TiN / HSE06 / magnetic moment: 0.00 μB/atom
Ni₃B (Pnma) / HSE06 / formation energy: -0.15 eV/atom [expt.: formation enthalpy -88.9 kJ/mol (orthorhombic, 298 K)]
sanmartinite (ZnWO₄) / PBE0 (remark: of the electrons alone, at long wavelengths) / refractive index: 2.10 / birefringence: 0.140 [expt.: refractive index 2.19 (single crystal, at 633 nm)]
BiTeI (P3m1) / r²SCAN+D3 / highest phonon at Γ with LO-TO splitting: 155 cm⁻¹
β-NbPt₃ / optB88-vdW / lattice constant a: 4.935 Å / lattice constant b: 5.609 Å / lattice constant c: 9.409 Å / cell angle β: 100.64 degrees [expt.: b = 5.537 Å (on the paper's own axes)]
karrooite (MgTi₂O₅), on the r2SCAN structure / HSE06 / computed band gap: 4.48 eV [expt.: band gap 3.6 eV (298 K)]
Heusler Co₂FeGa / revPBE+D3 / magnetic moment: 1.25 μB/atom [expt.: saturation moment per atom 1.292 μB]
cubic SrTiO₃ / r²SCAN+D4 (remark: the highest of several) / LO phonon at Γ: 779 cm⁻¹
antifluorite Mg₂Sn (Fm3̄m) / r²SCANh / computed band gap: 0.52 eV [expt.: band gap 0.33 eV (antifluorite, 0 K)]
TiRh3 (Pm-3m) / vdW-DF-cx / volume: 13.8 Å³/atom [expt.: volume 13.96 Å³/atom (diffraction)]
alpha-Ti (P6₃/mmc) / vdW-DF-cx / bulk modulus: 119 GPa [expt.: bulk modulus 109.4 GPa (isothermal, piston-cylinder compression)]
Co2FeSi (Fm-3m) / BLYP / spin moment of Co: 1.37 μB / spin moment of Fe: 2.79 μB [expt.: ordered moment 1.2 μB (L2_1 full Heusler, for Co, 300 K, XMCD at L2), ordered moment 2.6 μB (L2_1 full Heusler, for Fe, 300 K, XMCD at L2)]
perovskite RbMnF3 (Pm-3m) / PBEsol / volume: 14.9 Å³/atom
Pb₇O₄(BO₃)Br₃ (C2/c) / r²SCAN0 / computed band gap: 3.85 eV
GaMo4S8 (F-43m) / AM05 / spin moment of Mo: 0.15 μB
rock salt RbF (Fm3̄m) / optB86b-vdW / volume: 22.4 Å³/atom [expt.: volume 22.43 Å³/atom (diffraction)]
EuB₆ (Pm3̄m) / PBEsol, at 300 K with vibrations, on the crystal relaxed again in that / volume: 10.2 Å³/atom [expt.: volume 10.51 Å³/atom (diffraction)]
orthorhombic SiS2 (Ibam) / PET-OMat (a learned potential that was trained on PBE), at its own relaxed structure and not DFT's / formation energy: -0.68 eV/atom [expt.: formation enthalpy -250.6 kJ/mol, or -0.8658 eV/atom (298 K)]
LuCo3 (R-3m) / vdW-DF2 / formation energy: -0.26 eV/atom
fergusonite LaNbO₄ (C2/c) / r²SCAN0 (remark: of the electrons alone, at long wavelengths) / refractive index: 2.00 / birefringence: 0.0853 [expt.: refractive index 2.094 (fergusonite, single crystal, middle principal value)]
spinel ZnCr₂O₄ / r2SCAN / bulk modulus: 200 GPa [expt.: bulk modulus 183.1 GPa (spinel)]
powellite (CaMoO₄) / BLYP / static dielectric constant: 12.6 [expt.: static permittivity 10.79]
Ba2BiInS5 (Cmc21) / rVV10 / formation energy: -1.36 eV/atom
Bi₄GeTe₇ (P3̄m1) / vdW-DF2 / formation energy: -0.20 eV/atom [expt.: formation enthalpy -231.7 kJ/mol (298 K, EMF)]